Q: What does PBEsol give for KSrZrNbO6 (F-43m) (remark: without LO-TO splitting)?
A: The highest Γ-point phonon frequency is 871 cm⁻¹.

Task: estimate the PBEsol result for SnSi2 (Cm).
Answer: minimum distance from Sn to any other atom 2.548 Å

Task: estimate the PBE result for ScAlO3 (C2/m) (remark: doubtful).
Answer: directionally averaged hole effective mass (harmonic mean) 2.272 m_e

Task: estimate the PBE+D3(BJ) result for HfSeTe (P3m1) (+2% uniaxial strain along [11-20]).
Answer: volume 26.7 A^3/atom

Task: estimate the PBEsol result for CaHfNi₄Si₄ (C2/m).
Answer: theoretical band gap 0.00 eV

Task: estimate the PBE result for SrPbGeO₄ (P2₁2₁2₁) ((010) in-plane biaxial strain of +2.25%).
Answer: volume 16.8 A^3/atom

Task: estimate the PBE result for δ′-LiAl₃.
Answer: volume 16.4 A^3/atom

Q: What does GFN1-xTB (tight binding) give for 3R-MoSSe (remark: doubtful: it relaxed to a cell whose proportions differ from the given one's by over 8%)?
A: The elastic stiffness c33 is 80.44 GPa, the elastic stiffness c44 is 11.74 GPa and the ν_H is 0.262.

Task: estimate the LDA result for Bi3AlO6 (R3).
Answer: m_e* 1.53 m_e

Q: What does PBE give for hexagonal chromium disilicide?
A: The volume is 11.9 A^3/atom.
Measurements on it find a volume of 12.02 Å³/atom (diffraction).

Task: estimate the GFN1-xTB (tight binding) result for ordered Mo₀.₂₅W₀.₇₅S₂ (Imm2) ((001) in-plane biaxial strain of -0.8%).
Answer: volume 16.9 A^3/atom

Q: What does SCAN give for ordered Na₀.₅Li₀.₅NbO₃ (R3)?
A: The theoretical band gap is 3.66 eV.

Task: estimate the PBEsol result for CSi₃ (R3m).
Answer: D(E) averaged from about 0.2 eV below to about 0.2 eV above E_F 0.231 states/eV per atom and average electron speed at the Fermi level 8.292 10⁵ m/s

Q: What does MACE-MPA-0 (machine-learned potential) give for InGa2AlO6 (R3)?
A: The G_VRH is 82.63 GPa, the polycrystalline Young's modulus (Hill) is 215.9 GPa, the elastic stiffness c11 is 332.0 GPa, the elastic stiffness c12 is 152.4 GPa, the elastic stiffness c13 is 108.4 GPa and the elastic stiffness c33 is 285.4 GPa.

Task: estimate the PBE result for Ge₇Si₅ (Cm).
Answer: theoretical direct band gap 0.386 eV

Q: What does LDA give for WS2 (P63/mmc) (-1% uniaxial strain along [11-20]) (remark: without LO-TO splitting)?
A: The highest Γ-point phonon frequency is 445 cm⁻¹.
In the lab, WS2 (P63/mmc) shows a highest zone-centre phonon of 438 cm⁻¹ (at 300 K, by infrared reflectance, on a pressed pellet).

Q: What does LDA give for ordered Al₀.₅Ga₀.₅PSe₄ (C2)?
A: The m_e* is 0.58 m_e.

Q: What does PBE give for ZnPtF₆ (R3̄)?
A: The G_VRH is 22.96 GPa, the polycrystalline Young's modulus (Hill) is 55.88 GPa, the elastic stiffness c11 is 54.56 GPa, the elastic stiffness c12 is 5.15 GPa and the elastic stiffness c13 is 31.72 GPa.

Task: estimate the LDA result for ordered Hf₀.₅Zr₀.₅Cl₃ (P312) (at 6 GPa).
Answer: D(E) averaged from about 0.2 eV below to about 0.2 eV above E_F 0.589 states/eV per atom

Task: estimate the PBEsol result for ordered Na₀.₅Li₀.₅CuSe (P4mm) (+3% [001] uniaxial strain) (remark: doubtful).
Answer: maximum first-shell Li–neighbour separation r_max 3.466 Å

Task: estimate the PBE result for a sheet of LiBiBr₄ (+1% equibiaxial in-plane strain).
Answer: theoretical band gap 2.45 eV

Q: What does rev-vdW-DF2 give for ordered WSe₀.₅Te₁.₅ (P3m1)?
A: The m_e* is 0.44 m_e.

Q: What does MACE-MPA-0 (machine-learned potential) give for LaY3O6 (R-3) (R3 order with 12% unlike pairs)?
A: The energy measured from that of the R3 ordering with an unlike-pair fraction of 50% is 6.328 meV/atom.

Q: What does B3PW91 give for Ru4SnSi3 (R3) (remark: doubtful: the step to a band edge, which was taken from another method's bands, may not hold here)?
A: The theoretical band gap is 0.98 eV.

Q: What does PBE give for a sheet of TiVSe2Te2 (-1% biaxial strain in its plane) (remark: doubtful)?
A: The work function φ is 4.58 eV.

Task: estimate the PBE result for Ga3AlO6 (Cm) (+0.8% uniaxial strain along [010]).
Answer: strain energy E_s 0.500 meV/atom and tension-positive uniaxial stress 2.089 GPa

Q: What does AM05 give for Na₂Cd₃Te₄ (P4̄3m)?
A: The E_f is -0.47 eV/atom.

Task: estimate the LDA result for ordered AlIn₀.₅Ga₀.₅O₃ (P6̄m2) (remark: doubtful: it includes the strain energy of another functional's geometry).
Answer: E_f -2.40 eV/atom

Q: What does HSE06@PBE give for LuNbO4 (P2/c) (+1.5% biaxial strain in the (001) plane, other dimensions held)?
A: The theoretical direct band gap is 5.691 eV.

Q: What does r2SCAN give for ScInN2 (Pmn21) (+2.4% uniaxial strain along [001])?
A: The maximum first-shell N–neighbour separation r_max is 2.181 Å and the mean transverse normal strain is -0.968 %.

Q: What does r2SCAN give for Mg₆SeTe₅ (Cm) (remark: doubtful: it includes the strain energy of another functional's geometry)?
A: The E_f is -1.12 eV/atom.

Q: What does PBE give for CrVS₄ (Imma) (at 2 GPa)?
A: The volume is 17.0 A^3/atom.